Calculated properties

* Hf3Ti2S4Se6 in Cm, sheet, 1 layer: HSE06+D3(BJ) (remark: doubtful: it includes the strain energy of another functional's geometry) ΔEf -1.4 eV per atom
* tetragonal FeCo4 intermetallic in I4/m, (110) slab, thickness t = 13.2 Å: PBEsol mean nearest-neighbour distance 2.366 Å, height difference between the highest and lowest nuclei in the film 12.09 Å, shortest interatomic distance d_min 2.293 Å
* cubic RuCoCuAl intermetallic in F-43m, (110) slab, thickness t = 4.1 Å: r²SCAN calculated band gap 0.0 eV
* Sr2InNbO6 in P21/c, Ge substituting for Nb, 1 in 4: PBEsol calculated maximum gap around the Fermi energy 3.366 eV, calculated energy separation between the highest filled and lowest empty states 0.000 eV
* monoclinic Zr3C2O in C2/m, (010) slab, thickness t = 14.7 Å: BEEF-vdW D(E) averaged from about 0.2 eV below to about 0.2 eV above EF 0.358 states/eV per atom
* Ni2ZnAl2 in P4/mbm, neutral Al-on-Ni antisite, 30-atom cell, from the pure elements: LDA (remark: doubtful: it includes the strain energy of another functional's geometry) ΔEf 1.7 eV
* cubic MoNi5 intermetallic in F-43m, Nb-for-Mo substitution, 1 out of 4: SevenNet-l3i5 (machine-learned potential) ΔE_sub -1.1 eV
* orthorhombic LuAu3 intermetallic in Pmmn: optPBE-vdW ΔEf -0.7 eV per atom
* Ge5As in C2/m: PBEsol calculated band gap 0.0 eV
* chalcopyrite CuGaSe2: PBEsol lattice constant a 5.590 Å, c 11.12 Å; vs measured: a = 5.618 Å
* cubic MgAg2Cu intermetallic in Fm-3m, (110) slab, thickness t = 8.9 Å: rev-vdW-DF2 (remark: doubtful: it includes the strain energy of another functional's geometry) surface energy 1.1 J/m²
* tetragonal zirconium tantalum silicide ZrTaSi in I4/mmm, (001) slab, thickness t = 7.3 Å: LDA (remark: doubtful) D(E) averaged from about 0.2 eV below to about 0.2 eV above EF 0.616 states/eV per atom
* hexagonal tantalum cobalt silicide TaCo6Si6 in P6/mmm: r2SCAN+rVV10 ΔEf -0.4 eV per atom
* RbAu2PSe4 in I222, (100) surface, 12.8 Å film: HSE06 conduction band minimum below the vacuum level 2.9 eV
* rhombohedral gallium sulfide GaS in R-3m, vanadium-for-Ga substitution, 1 out of 14: r2SCAN+D3(BJ) M_tot per cell 2 μB, maximum atom-resolved spin moment 1.790 μB
* orthorhombic Sc2SbSe in Pnma: r2SCAN-L D(E) averaged from about 0.4 eV below to about 0.4 eV above EF 0.536 states/eV per atom
* hexagonal calcium palladium nickel boride CaPdNi3B in P6/mmm, neutral Pd vacancy, 36-atom supercell: HISS D(E) averaged from about 0.4 eV below to about 0.4 eV above EF 0.257 states/eV per atom
* tetragonal BaRhIrSn2 intermetallic in I-4m2: PET-OMat-S (machine-learned potential) average volume per atom 25 A^3/atom
* monoclinic VGe2O6 in C2/c, (001) slab, thickness t = 10.4 Å: PBEsol magnetic moment per atom 0.1 μB per atom
* triclinic gallium scandium indium nitride Ga2Sc3InN6 in P1: HSE06 average nearest-neighbor distance around Sc (CN = 4) 2.093 Å
* orthorhombic ZnAlNO in Pca2_1: r2SCAN+D3(BJ)-ATM average electron effective mass 0.31 mₑ
* trigonal magnesium zinc nitride MgZn2N2 in P-3m1, (11-20) slab, thickness t = 5.0 Å: HSE06 calculated band gap 0.7 eV
* triclinic Pt3Cu7 intermetallic in P-1, neutral Cu vacancy (site 4 of 4), 30-atom supercell, Pt-rich conditions: HSE06 (remark: doubtful: it includes the strain energy of another functional's geometry) ΔEf 1.2 eV
* tetragonal Cs2MnCl4Br2 in I4/mmm: MACE-MPA-0 (machine-learned potential) elastic stiffness constant C44 4.26 GPa, highest phonon frequency at q = 0 for the cell used in the calculation 314.1 cm^-1, Poisson's ratio (Voigt–Reuss–Hill average) 0.181, longitudinal wave velocity of the polycrystalline aggregate 1.942 km/s, transverse acoustic velocity vT in polycrystalline form 1.211 km/s, Debye temperature ΘD from the average sound velocity 121.5 K